{"formula": "InGaN2", "sg": "P3m1, No. 156", "case": "[0001] axis strained uniaxially by -3%", "xc": "PET-OMAD-S (machine-learned potential)", "total energy per atom referenced to zero strain [meV atom⁻¹]": 9.492, "uniaxial stress (tension positive) [GPa]": -7.282}
{"formula": "MoSiGe", "sg": "P3212, No. 153", "xc": "optB88-vdW", "cell volume per atom [Å³/atom]": 15}
{"formula": "Li3Te", "sg": "Pm-3m, No. 221", "case": "same cell size and shape as Ag3Te", "xc": "hybrid DFT (HSE06)", "remark": "doubtful", "average vF [10⁵ m/s]": 8.215}
{"formula": "Mg3CdO4", "sg": "P-6m2, No. 187", "xc": "BEEF-vdW", "remark": "without LO-TO splitting", "highest Γ-point phonon frequency [cm-1]": 568}
{"formula": "HfZr2GeO8", "sg": "Cmm2, No. 35", "xc": "DFT (r2SCAN)", "minimum optical phonon frequency ω_min at the Γ point (imaginary modes negative) [cm-1]": 77.97, "mean high-frequency relative permittivity": 4.537, "n_avg (long-wavelength limit, mean over directions)": 2.130}
{"formula": "La6IrO12", "sg": "R-3, No. 148", "case": "[0001] axis strained uniaxially by +1.6%", "xc": "hybrid DFT (HSE06)", "a [Å]": 10.23, "c lattice constant [Å]": 10.06, "theoretical density [g/cm^3]": 6.648, "mean nearest-neighbour distance [Å]": 2.185, "shortest La nearest-neighbour distance [Å]": 2.325, "longest La bond length in the first coordination shell [Å]": 2.747}
{"formula": "In2BP3", "sg": "I-4m2, No. 119", "case": "biaxially strained by -1.5% in the (001) plane", "xc": "DFT (PBEsol)", "calculated Eg [eV]": 0.2}
{"formula": "LaLuCu2O2Se2", "sg": "P4mm, No. 99", "case": "biaxially strained by +2% in the (100) plane", "xc": "r²SCAN+D4", "calculated Eg [eV]": 1.3}
{"formula": "In5As4Sb", "sg": "R3m, No. 160", "case": "[11-20] axis strained uniaxially by +0.75%", "xc": "PET-MAD-S 1.6 (machine-learned potential)", "minimum optical phonon frequency ω_min at the Γ point (imaginary modes negative) [cm-1]": 28.76}
{"formula": "Hg2Zn3CdSe6", "sg": "P1, No. 1", "xc": "DFT (PBEsol)", "remark": "doubtful: the gap is so narrow that the bands may be inverted", "hole effective mass (harmonic mean over directions) [m₀]": 0.073}
{"formula": "InSbSTe2", "sg": "C2/m, No. 12", "xc": "DFT-LDA", "cell volume per atom [Å³/atom]": 28}
{"formula": "ilmenite-type lithium niobate", "sg": "R-3, No. 148", "case": "biaxially strained by -0.5% in the (0001) plane", "xc": "DFT (r2SCAN)", "cell volume per atom [Å³/atom]": 11, "observed": "unstrained LiNbO3 (R-3): volume 11.26 Å³/atom (diffraction)"}